At the EAM (force field) level, TaMoCo4Ni2 (Amm2) shows a modulus of rigidity (Hill average) of 46.13 GPa, a Young's modulus (Voigt–Reuss–Hill average) of 125.2 GPa, a Poisson's ratio ν$_{H}$ in the Hill approximation of 0.357, an isotropic aggregate V$_{P}$ of 4.386 km s⁻¹, a shear sound speed (polycrystalline) of 2.070 km s⁻¹ and a Debye temperature from elastic constants of 301.7 K. According to PET-OMat-S (machine-learned potential), Hg$_{2}$Pb$_{2}$SSe$_{3}$ (Pm, No. 6) has a modulus of rigidity (Hill average) of 12.28 GPa, a Young's modulus (Voigt–Reuss–Hill average) of 33.17 GPa, a Poisson's ratio ν$_{H}$ in the Hill approximation of 0.351, an isotropic aggregate V$_{P}$ of 2.680 km s⁻¹, a shear sound speed (polycrystalline) of 1.284 km s⁻¹ and a Debye temperature from elastic constants of 138.0 K. At the PET-OMat-S (machine-learned potential) level, RuPdSi2 (P21) shows a modulus of rigidity (Hill average) of 74.45 GPa and a Young's modulus (Voigt–Reuss–Hill average) of 198.3 GPa. According to GFN1-xTB (tight binding), Hf$_{2}$N$_{7}$Ti$_{5}$ (C2/m, No. 12) (ordered, space group C2/m, 52% unlike pairs) has a modulus of rigidity (Hill average) of 107.8 GPa, a Young's modulus (Voigt–Reuss–Hill average) of 277.2 GPa, a Poisson's ratio ν$_{H}$ in the Hill approximation of 0.286, an isotropic aggregate V$_{P}$ of 6.423 km s⁻¹, a shear sound speed (polycrystalline) of 3.515 km s⁻¹ and a Debye temperature from elastic constants of 552.0 K. At the PET-OMat-S (machine-learned potential) level, C$_{3}$NbTaW (P-62c, No. 190) shows a modulus of rigidity (Hill average) of 138.8 GPa, a Young's modulus (Voigt–Reuss–Hill average) of 358.4 GPa, a highest Γ-point phonon frequency of the simulation cell of 776.5 cm⁻¹ and a relative energy E$_{rel}$ (reference: P-6 ordering) of 10.64 meV/atom. At the PBE level, HgSeTeZn (R3m, No. 160) (remark: doubtful) shows a modulus of rigidity (Hill average) of 13.68 GPa, a Young's modulus (Voigt–Reuss–Hill average) of 36.91 GPa, an elastic stiffness constant C$_{11}$ of 57.86 GPa, an elastic stiffness constant C$_{12}$ of 31.99 GPa, an elastic stiffness constant C$_{13}$ of 28.16 GPa and an elastic stiffness constant C$_{33}$ of 75.30 GPa. At the PBEsol level, CsI$_{3}$Sn (Pm-3m, No. 221) (lattice fixed to that of CsSnBr$_{3}$) shows a modulus of rigidity (Hill average) of 12.75 GPa, a Young's modulus (Voigt–Reuss–Hill average) of 34.56 GPa, an elastic stiffness constant C$_{11}$ of 89.18 GPa, an elastic stiffness constant C$_{12}$ of 15.19 GPa, an elastic stiffness constant C$_{44}$ of 5.03 GPa and a Poisson's ratio ν$_{H}$ in the Hill approximation of 0.355. At the SevenNet-l3i5 (machine-learned potential) level, Al$_{4}$GaO$_{12}$Y$_{3}$ (R3, No. 146) shows a modulus of rigidity (Hill average) of 86.93 GPa, a Young's modulus (Voigt–Reuss–Hill average) of 221.0 GPa, an elastic stiffness constant C$_{11}$ of 334.5 GPa, an elastic stiffness constant C$_{12}$ of 157.3 GPa, an elastic stiffness constant C$_{13}$ of 77.67 GPa and an elastic stiffness constant C$_{33}$ of 216.3 GPa. According to MACE-MPA-0 (machine-learned potential), AlCoCu (P3m1, No. 156) has a modulus of rigidity (Hill average) of 55.93 GPa, a Young's modulus (Voigt–Reuss–Hill average) of 147.7 GPa, an elastic stiffness constant C$_{11}$ of 213.8 GPa, an elastic stiffness constant C$_{12}$ of 94.43 GPa, an elastic stiffness constant C$_{13}$ of 90.02 GPa and an elastic stiffness constant C$_{33}$ of 259.8 GPa. At the PET-OMat-S (machine-learned potential) level, MnNi$_{6}$Pt (P4/mmm, No. 123) shows a modulus of rigidity (Hill average) of 85.03 GPa, a Young's modulus (Voigt–Reuss–Hill average) of 220.9 GPa, an elastic stiffness constant C$_{11}$ of 251.3 GPa, an elastic stiffness constant C$_{12}$ of 154.6 GPa, an elastic stiffness constant C$_{13}$ of 146.5 GPa and an elastic stiffness constant C$_{33}$ of 250.7 GPa. At the EAM (force field) level, Co$_{4}$MoTa (F-43m, No. 216) shows a modulus of rigidity (Hill average) of 71.13 GPa, a Young's modulus (Voigt–Reuss–Hill average) of 188.7 GPa, an elastic stiffness constant C$_{11}$ of 254.6 GPa, an elastic stiffness constant C$_{12}$ of 145.0 GPa, an elastic stiffness constant C$_{44}$ of 84.67 GPa and a Poisson's ratio ν$_{H}$ in the Hill approximation of 0.327. At the PET-OMat-S+D3(BJ) (machine-learned potential) level, InN$_{2}$Sc (P-4m2, No. 115) shows a modulus of rigidity (Hill average) of 44.41 GPa, a Young's modulus (Voigt–Reuss–Hill average) of 119.8 GPa, an elastic stiffness constant C$_{11}$ of 218.8 GPa, an elastic stiffness constant C$_{12}$ of 69.60 GPa, an elastic stiffness constant C$_{13}$ of 110.9 GPa and an elastic stiffness constant C$_{33}$ of 167.3 GPa. According to PET-MAD-S 1.6 (machine-learned potential), PbCdTe2 (Pmn21) has a modulus of rigidity (Hill average) of 11.78 GPa and a Young's modulus (Voigt–Reuss–Hill average) of 31.87 GPa. According to MEAM (force field), CoMnNi$_{6}$ (Pmm2, No. 25) has a modulus of rigidity (Hill average) of 82.92 GPa and a Young's modulus (Voigt–Reuss–Hill average) of 216.7 GPa. According to GFN1-xTB (tight binding), Si$_{2}$Sn (Cm, No. 8) has a modulus of rigidity (Hill average) of 30.97 GPa and a Young's modulus (Voigt–Reuss–Hill average) of 81.64 GPa. At the MACE-MPA-0 (machine-learned potential) level, Si$_{2}$Ti$_{2}$Zr (I4/mmm, No. 139) shows a modulus of rigidity (Hill average) of 42.51 GPa, a Young's modulus (Voigt–Reuss–Hill average) of 115.3 GPa, an elastic stiffness constant C$_{11}$ of 146.6 GPa, an elastic stiffness constant C$_{12}$ of 139.9 GPa, an elastic stiffness constant C$_{13}$ of 93.76 GPa and an elastic stiffness constant C$_{33}$ of 269.6 GPa. According to PBE, rutile HfO2 (P42/mnm) has a modulus of rigidity (Hill average) of 106.4 GPa, a Young's modulus (Voigt–Reuss–Hill average) of 274.3 GPa, an elastic stiffness constant C$_{11}$ of 269.2 GPa, an elastic stiffness constant C$_{12}$ of 189.8 GPa and an elastic stiffness constant C$_{13}$ of 146.1 GPa. In the lab, HfO2 (P21/c) shows a shear modulus of 109.2 GPa (powder, sonic resonance at room temperature). In the lab, HfO2 (monoclinic, P21/c) shows a Young's modulus of 240 GPa (298 K). At the rigid-ion Morse (force field) level, Ba$_{2}$CaO$_{9}$Ti$_{3}$ (Amm2, No. 38) (remark: doubtful) shows a modulus of rigidity (Hill average) of 88.72 GPa, a Young's modulus (Voigt–Reuss–Hill average) of 226.0 GPa, a Poisson's ratio ν$_{H}$ in the Hill approximation of 0.274, an isotropic aggregate V$_{P}$ of 7.262 km s⁻¹, a shear sound speed (polycrystalline) of 4.054 km s⁻¹ and a Debye temperature from elastic constants of 581.3 K. At the PET-OMat-S (machine-learned potential) level, Sr2VPtO6 (P4/mmm) shows a modulus of rigidity (Hill average) of 76.05 GPa, a Young's modulus (Voigt–Reuss–Hill average) of 197.8 GPa, an elastic stiffness constant C$_{11}$ of 262.1 GPa, an elastic stiffness constant C$_{12}$ of 108.7 GPa, an elastic stiffness constant C$_{13}$ of 96.72 GPa and an elastic stiffness constant C$_{33}$ of 373.5 GPa. At the PET-OMAD-S (machine-learned potential) level, wurtzite GaN (P63mc) shows a modulus of rigidity (Hill average) of 102.4 GPa, a Young's modulus (Voigt–Reuss–Hill average) of 258.8 GPa, an elastic stiffness constant C$_{11}$ of 333.5 GPa, an elastic stiffness constant C$_{12}$ of 130.2 GPa, an elastic stiffness constant C$_{13}$ of 86.33 GPa and an elastic stiffness constant C$_{33}$ of 366.8 GPa. When GaN (P63mc) is measured, the shear modulus is 121 GPa (hexagonal, Voigt average of measured single-crystal stiffnesses), the Young's modulus is 287 GPa (wurtzite), the C11 is 390 GPa (single crystal, 300 K), the C12 is 145 GPa (298 K), the C13 is 106 GPa (wurtzite, single crystal, bulk) and the C33 is 398 GPa (wurtzite). At the SevenNet-0+D3(BJ) (machine-learned potential) level, MgO$_{5}$Zr$_{2}$ (Cmcm, No. 63) shows a modulus of rigidity (Hill average) of 53.83 GPa, a Young's modulus (Voigt–Reuss–Hill average) of 143.2 GPa, a Poisson's ratio ν$_{H}$ in the Hill approximation of 0.331, an isotropic aggregate V$_{P}$ of 6.994 km s⁻¹, a shear sound speed (polycrystalline) of 3.518 km s⁻¹ and a Debye temperature from elastic constants of 491.0 K. At the SevenNet-0 (machine-learned potential) level, Cr$_{2}$MoN$_{4}$V (Pmm2, No. 25) shows a modulus of rigidity (Hill average) of 85.22 GPa, a Young's modulus (Voigt–Reuss–Hill average) of 236.2 GPa, a Poisson's ratio ν$_{H}$ in the Hill approximation of 0.386, an isotropic aggregate V$_{P}$ of 8.114 km s⁻¹, a shear sound speed (polycrystalline) of 3.494 km s⁻¹ and a Debye temperature from elastic constants of 562.4 K. At the LDA level, CdMgSe$_{2}$ (I-42d, No. 122) shows a modulus of rigidity (Hill average) of 15.46 GPa, a Young's modulus (Voigt–Reuss–Hill average) of 42.57 GPa, an elastic stiffness constant C$_{11}$ of 67.58 GPa, an elastic stiffness constant C$_{12}$ of 51.40 GPa and an elastic stiffness constant C$_{13}$ of 52.22 GPa. At the MACE-MPA-0 (machine-learned potential) level, BiRh$_{2}$ (Fm-3m, No. 225) shows a modulus of rigidity (Hill average) of 20.92 GPa, a Young's modulus (Voigt–Reuss–Hill average) of 59.63 GPa, an elastic stiffness constant C$_{11}$ of 157.8 GPa, an elastic stiffness constant C$_{12}$ of 119.5 GPa, an elastic stiffness constant C$_{44}$ of 22.22 GPa and a Poisson's ratio ν$_{H}$ in the Hill approximation of 0.425.